Calculated properties

LDA predicts that Ge2N2O (space group Cmc2_1, orthorhombic) (strained +2.25% in shear between [100] and [010]) has an electron effective mass of 0.32 m_e.
LDA gives NaHf2Cl6 (space group P-31m, trigonal) a density of states within about 0.2 eV of the Fermi level of 0.842 states/eV per atom.
Experimentally, BNH2 (P43212) at ambient pressure has a volume of 10.14 Å³/atom (diffraction). r2SCAN+D4 gives BNH2 (space group P4_32_12, tetragonal) (at p = 1 GPa) a volume of 8.5 Å³/atom.
r2SCAN gives W2Si3C5 (space group Imm2, orthorhombic) a volume of 11.5 Å³/atom.
LDA gives CoAg (space group P4/nmm) a magnetic moment of 0.77 μB/atom.
HSE06 predicts that CdAl4SbAs3Se (space group Pm, monoclinic) (biaxially strained by +2.25% in the (100) plane, cell otherwise fixed) has an electron effective mass of 0.11 m_e.
vdW-DF gives ordered Sn0.1875Ge0.75Si0.0625 (space group R3m, rhombohedral) (biaxially strained by +1.6% in the (0001) plane, cell otherwise fixed) a theoretical band gap of 0.00 eV.
PET-OMat-S (machine-learned potential) predicts that Sc3Ir2Zn (space group P4/mmm) has a volume of 17.4 Å³/atom.
MACE-MPA-0 (machine-learned potential) gives Sr3Ga2O6 (space group R-3c, rhombohedral) an elastic constant C44 of 18.81 GPa, a Poisson's ratio (Hill average) of 0.342, a longitudinal speed of sound in a polycrystal of 4.527 km/s, a transverse speed of sound in a polycrystal of 2.217 km/s and an elastic Debye temperature of 294.4 K.
PBEsol+DMFT gives Mo5Al2 (space group R-3m) (on the lattice of Fe5Al2) a largest lasting moment of a d shell in the paramagnet of 0.081 μB, a largest instantaneous moment of a d shell of 1.701 μB and a mass enhancement of the quasiparticles of 1.081.
SevenNet-l3i5 (machine-learned potential) predicts that Co3Pt2Ni (space group P3m1) has a lowest optical phonon at the zone centre (negative if imaginary) of 43.84 cm⁻¹.
revTPSS predicts that Sn2TiSSe5 (space group P3m1) (remark: doubtful: it includes the strain energy of another functional's geometry) has a formation energy of -0.66 eV/atom.
HSE06 predicts that Ir5Ni7 (space group P3m1) (remark: doubtful: it includes the strain energy of another functional's geometry) has a formation energy of -0.02 eV/atom.
r2SCAN gives Cs2RbCoO6 (space group Fm-3m, cubic) (remark: doubtful) a mean distance to the nearest neighbour of 2.180 Å and a mean distance from the Co site to its 6 nearest neighbours of 1.781 Å.
SevenNet-0 (machine-learned potential) gives ordered Sn0.5Ge0.125Si0.375 (space group Cm, monoclinic) ((001) in-plane biaxial strain of +0.8%) a volume of 28.2 Å³/atom.
HSE06 gives TiMo5 (space group Cmmm, orthorhombic) a density of states within about 0.2 eV of the Fermi level of 0.363 states/eV per atom.